Simulation summary

When P1 W1 (P63/mmc) is calculated with r2SCAN, the volume is 14.5 Å³ per atom. In experiments on P1 W1 (Pnma), the volume is 14.39 Å³/atom (diffraction).
We ran SevenNet-l3i5 (machine-learned potential) on Co7 Mn1 (P4/mmm) and found that its volume is 11.1 Å³ per atom.
When PtNi3GeSi3 (Pm) (-1.5% uniaxial strain along [001]) is calculated with SevenNet-l3i5 (machine-learned potential), the volume is 13.2 Å³ per atom.
We ran LDA on Ge1 Si3 Ti1 Zr1 (C2) and found that its volume is 15.1 Å³ per atom.
When La1 Lu1 O2 S1 (P3m1) ((0001) biaxial strain, ε = +0.75%) is calculated with SevenNet-l3i5 (machine-learned potential), the volume is 21.7 Å³ per atom.
We ran PET-OMat-S (machine-learned potential) on C2 Hf3 N3 Si1 Zr3 (Cm) ((001) biaxial strain, ε = -0.8%) and found that its volume is 13.3 Å³ per atom.
We ran r2SCAN on CsCl-type InRh (Pm-3m) and found that its volume is 16.5 Å³ per atom. Measurements on it find a volume of 16.32 Å³/atom (diffraction).
We ran MACE-MPA-0 (machine-learned potential) on O6 Pb1 Ru1 Sr2 (I4/m) and found that its volume is 14.5 Å³ per atom.
We ran LDA on Ba1 Nb2 O6 Sr1 (P4/mmm) and found that its volume is 13.0 Å³ per atom.
When Ge2Sb2Te5 (P1) is calculated with PBE, the volume is 33.1 Å³ per atom.
When Ge2 Nb1 Sc1 (Pmn21) ((100) biaxial strain, ε = -0.75%) is calculated with PBE, the volume is 17.6 Å³ per atom.
When Al2 Hf1 O6 Sn1 (P4/mmm) is calculated with AM05, the volume is 10.0 Å³ per atom.
When Sn3SiGe4 (R3) (+1% biaxial strain in the (0001) plane) is calculated with GFN1-xTB (tight binding), the volume is 24.1 Å³ per atom.
We ran optB86b-vdW on As3 In4 N1 (P-43m) and found that its volume is 25.1 Å³ per atom.
When Sc4GaN5 (C2/m) is calculated with PET-MAD-S 1.6 (machine-learned potential), the volume is 10.9 Å³ per atom.
We ran PBEsol on Hf2 Mo1 N4 Zr1 (P3m1) (ε_[11-20] = +1.6%, uniaxial) and found that its volume is 11.5 Å³ per atom.